intermetallic SrYGa2 (space group P4/mmm) by r2SCAN -> colour CIELAB (L*) 83, colour CIELAB (a*) -3, colour CIELAB (b*) 1, colour CIELAB (C*) 3
strontium gallium tin telluride Sr2GaSnTe5 (space group Cmc21) by r2SCAN+rVV10 -> volume 32.8 Å³ per atom
Hf3Zn11 (space group Immm) by r2SCAN -> interband ε2 (3 eV) 13, interband ε2 (5 eV) 12
intermetallic CuAl (space group P212121) by r2SCAN -> unscreened plasma energy of free electrons 3.80 eV, least unscreened plasma energy over polarisations 3.54 eV, lowest plasmon 16.33 eV, plasmonic quality −ε1/ε2 at 633 nm 0.50, sunlight absorbed by an opaque piece 27 %, daylight through a 10 nm film 10 %
intermetallic La6Zn5In (space group Cmmm) by r2SCAN -> reflectance (450 nm) 61 %, reflectance (550 nm) 62 %, reflectance (633 nm) 59 %, reflectance (650 nm) 59 %
C6H8AgBrN2 (space group P21/c) by r2SCAN+rVV10 -> formation energy -0.11 eV per atom
intermetallic LaIr3Ga2 (space group P6/mmm) by r2SCAN (remark: metallic, and in good metals electrons carry most of the heat) -> bulk over shear modulus 2.01, longitudinal sound speed 4.77 km/s, transverse sound speed 2.61 km/s, mean sound speed 2.91 km/s, Debye temperature 332 K, minimum lattice thermal conductivity 0.82 W/(m K); vs lab value: Debye temperature 331 K (hexagonal CeCo3B2-type, ceramic, calorimetric, relaxation heat capacity)
intermetallic NbCoRuGa (space group F-43m) by r2SCAN -> electrons per atom (filled shells, Ga 4s) 1.1, band centre from the Fermi level (filled shells, Ga 4s) -7.77 eV, electrons per atom (filled shells, Ga 4p) 2.4, band centre from the Fermi level (filled shells, Ga 4p) -3.80 eV
Ru2PtAl3 (space group Cmmm) by r2SCAN -> bulk modulus 220 GPa
C6H8AgBF4N4 (space group P-1) by HSE06 -> calculated band gap 4.78 eV
intermetallic Y4RuIr (space group C2/c) by r2SCAN -> bulk modulus 67 GPa
copper cobalt selenide Cu3Co3Se8 (space group R-3m) by r2SCAN -> plasma frequency 2.73 eV, rms Fermi velocity 3.23 ×10⁵ m/s, resistivity times mean free path 22.2 ×10⁻¹⁶ Ω m², lowest plasma frequency 2.69 eV, highest plasma frequency 2.79 eV, resistivity times mean free path along best axis 22.1 ×10⁻¹⁶ Ω m²
copper technetium fluoride CuTcF7 (space group C2/c) by r2SCAN+U -> mean Bader basin volume (Cu) 9.0 Å³, mean Bader basin volume (Tc) 9.3 Å³, mean Bader basin volume (F) 15.0 Å³
Ag2SnGeSe4 (space group Pmn21) by r2SCAN+rVV10 -> bulk over shear modulus 3.43, longitudinal sound speed 3.16 km/s, transverse sound speed 1.45 km/s, mean sound speed 1.63 km/s, Debye temperature 164 K, minimum lattice thermal conductivity 0.38 W/(m K)
silver lanthanum tungstate (space group C2/m) by r2SCAN+SOC -> valence spin splitting 0.00 meV, valence spin splitting coefficient α 0.00 eV Å, conduction spin splitting 0.00 meV, conduction spin splitting coefficient α 0.00 eV Å
BaPdCuAl5 (space group Imm2) by r2SCAN -> elastic constant (C44) 50.6 GPa, elastic constant (C55) 51.1 GPa, elastic constant (C66) 70.5 GPa
intermetallic Ti8MoAl2 (space group C2/m) by r2SCAN -> field gradient Vzz (Mo) 7.26 ×10²¹ V/m², field gradient's asymmetry (Mo) 0.59, quadrupole coupling size (Mo) 3.86 MHz, highest NQR line (Mo) 1.09 MHz, field gradient Vzz (Al) -0.59 ×10²¹ V/m², field gradient's asymmetry (Al) 0.10
Sr3Mn2RhO9 (space group P-3m1) by r2SCAN+U -> wavelength (dip in reflectance) 420 nm, reflectance (dip in reflectance) 13 %
CoNi6Zn (space group P4/mmm) by r2SCAN -> shear modulus 94.7 GPa, Young's modulus 246 GPa, Poisson ratio 0.30, density 9.16 g/cm³, hydrostatic bulk modulus 204 GPa, universal anisotropy index 1.2
strontium palladium antimonide SrPdSb (space group I41md) by r2SCAN+rVV10 -> states at Fermi level with spin-orbit coupling 0.38 per eV per atom
silver zirconium selenide AgZr4Se8 (space group R-3m) by r2SCAN+rVV10 -> width of hyperbolic range 0.34 eV, mean interband ε2 from 800 to 2500 nm 0.56
intermetallic YCu12 (space group I4/mmm) by r2SCAN -> field gradient Vzz (Y) 0.37 ×10²¹ V/m², field gradient's asymmetry (Y) 0.00
lithium praseodymium germanide Li4Pr3Ge4 (space group Immm) by r2SCAN -> mean Bader basin volume (Li) 3.6 Å³, mean Bader basin volume (Pr) 23.1 Å³, mean Bader basin volume (Ge) 36.0 Å³
calcium yttrium indium telluride CaYIn2Te4 (space group P2/m) by r2SCAN+rVV10 -> states at the Fermi level per eV per atom of its element (Ca 3d) 0.32, states at the Fermi level per eV per atom of its element (Y 4d) 0.37, states at the Fermi level per eV per atom of its element (In 5s) 0.68, states at the Fermi level per eV per atom of its element (In 5p) 0.034, states at the Fermi level per eV per atom of its element (Te 5s) 0.016, states at the Fermi level per eV per atom of its element (Te 5p) 0.33
Mg2Zn4Ga5 (space group Immm) by r2SCAN -> mean Bader basin volume (Mg) 7.0 Å³, mean Bader basin volume (Zn) 19.3 Å³, mean Bader basin volume (Ga) 19.6 Å³
intermetallic La2Au15Sn2 (space group R-3m) by r2SCAN -> permittivity at 633 nm (ε1) -6.2, permittivity at 633 nm (ε2) 14
barium nitridoborate (space group P212121) by r2SCAN -> mean Bader basin volume (Ba) 26.3 Å³, mean Bader basin volume (B) 3.5 Å³, mean Bader basin volume (N) 22.1 Å³
Ni2ScGeO6 (space group P1) by r2SCAN+U -> elastic constant (C44) 96.5 GPa, elastic constant (C55) 97.8 GPa, elastic constant (C66) 97.1 GPa, elastic constant (C14) 3.1 GPa, elastic constant (C15) 10.0 GPa, elastic constant (C16) 10.8 GPa
intermetallic TiNb3Mn8 (space group Cm) by r2SCAN -> shear modulus 91.6 GPa, Young's modulus 208 GPa, Poisson ratio 0.14, density 7.29 g/cm³, hydrostatic bulk modulus 95.9 GPa, universal anisotropy index 0.05
intermetallic HfNbIn2 (space group P4/mmm) by r2SCAN -> interband ε2 (0.5 eV) 42, interband ε2 (0.75 eV) 54, interband ε2 (1 eV) 30, interband ε2 (1.25 eV) 21, interband ε2 (1.5 eV) 17, interband ε2 (2 eV) 16
CsHgInI4 (space group P21/m) by r2SCAN+rVV10 -> electrons per atom (filled shells, In 5p) 1.7, electrons per atom (filled shells, I 5p) 5.3, band centre from the valence band top (filled shells, I 5p) -1.62 eV
potassium molybdenum bromide K3Mo2Br9 (space group P63/m) by r2SCAN+U+rVV10 -> largest spin moment within a sphere 2.23 μB, best other order less best altermagnet -2.1 meV per magnetic atom